Calculated properties

DD-r2SCANH with spin-orbit coupling predicts that RbLuSn2O6 [C2/m, No. 12] has a theoretical band gap of 5.82 eV.

DD-r2SCANH with spin-orbit coupling predicts that spinel MgSc2Se4 has a theoretical band gap of 2.26 eV. Experimentally, MgSc2Se4 (Fd-3m) has a band gap of 2.3 eV (powder, optical absorption).

GW (G₀W₀@r2SCAN) gives Li2Sn2Te3 [R-3m, No. 166] (start: r²SCAN) a theoretical band gap of 1.18 eV.

DFT (PBEsol) gives Sc2TiPt3 [Immm, No. 71] a theoretical band gap of 0.00 eV.

r2SCAN+rVV10 gives TlSbTe2 [R-3m, No. 166] a theoretical band gap of 0.21 eV.

r2SCAN+rVV10 gives Cs2ZnGeCl6 [R3m, No. 160] a theoretical band gap of 2.12 eV.

hybrid DFT (HSE06) predicts that Ag2ZnSiS4 [Pc, No. 7] has a theoretical band gap of 2.96 eV. Experiment gives it an optical gap of 3.28 eV (at an unstated temperature, by diffuse reflectance spectroscopy).

hybrid DFT (HSE06) predicts that CaTa2(BO3)4 [P-1, No. 2] has a theoretical band gap of 5.66 eV.

r2SCAN+rVV10 predicts that NaLiRa2F6 [Fm-3m, No. 225] has a theoretical band gap of 7.59 eV.

hybrid DFT (HSE06) predicts that KNa2BO3 [Pmmn, No. 59] has a theoretical band gap of 4.68 eV.

hybrid DFT (HSE06) gives Rb2PbCr2O8 [R-3m, No. 166] a theoretical band gap of 3.62 eV.

hybrid DFT (HSE06) predicts that SrCa2Sc6O12 [P-3, No. 147] has a theoretical band gap of 4.53 eV.

DFT (r2SCAN) predicts that MgCoH2 [P4/mmm, No. 123] has a theoretical band gap of 0.00 eV.

hybrid DFT (HSE06) predicts that TlCl [Cmcm, No. 63] has a theoretical band gap of 3.02 eV. In the lab, TlCl (Pm-3m) shows a band gap of 3.2 eV (single crystal, luminescence excitation spectra).

hybrid DFT (HSE06) predicts that BaZnTh2N4 [P-3m1, No. 164] has a theoretical band gap of 1.80 eV.

HSE06+D3 predicts that ordered Bi2Te2.5S0.5 [P-6m2, No. 187] has a theoretical band gap of 0.29 eV.

DFT (r2SCAN) predicts that KBr2Cl [P21/m, No. 11] has a theoretical band gap of 2.07 eV.

hybrid DFT (HSE06) gives Zr3Rh2IrBi3 [P3m1, No. 156] a theoretical band gap of 1.44 eV.

hybrid DFT (HSE06) predicts that NaBeH3 [Pnma] has a theoretical band gap of 5.11 eV.

G0W0 with spin-orbit coupling gives BeHI [P212121, No. 19] a theoretical band gap of 5.62 eV.

DFT (r2SCAN) predicts that BeH2S2 [Fdd2] has a theoretical band gap of 4.07 eV.

DFT (r2SCAN) gives Li2CaTiO4 [I-42m, No. 121] a theoretical band gap of 4.96 eV.

DD-RSH-CAM gives Li3PO2S2 [P21/c] a theoretical band gap of 6.20 eV.

DD-r2SCANH with spin-orbit coupling gives Ba2HgWO6 [R-3, No. 148] a theoretical band gap of 4.01 eV.